First-principles data

Crystal & Symmetry & Method & Volume [Å³ per atom] & lab value \\
\hline
PdCo6 & C2/m & PET-OMat-S (machine-learned potential) & 11.6 & - \\
ordered Sn0.25Si0.75 & P3m1 & optB88-vdW & 24.0 & - \\
PbCa2SrO & P4/mmm & DFT (PBEsol) & 23.8 & - \\
ordered K2Se1.5S1.5 & P1 & DFT (PBEsol) & 28.2 & - \\
ordered PbSe0.5Te0.5 & Pmc21 & DFT (PBEsol) & 31.2 & - \\
GaAlP2 & Cm & DFT (PBEsol) & 20.3 & - \\
GaAlN2 & P3m1 & DFT-LDA & 10.7 & - \\
w-boron nitride & P63mc & non-SCC DFTB+LJ (tight binding) & 6.6 & BN (F-43m): volume = 5.91 Å³/atom (diffraction) \\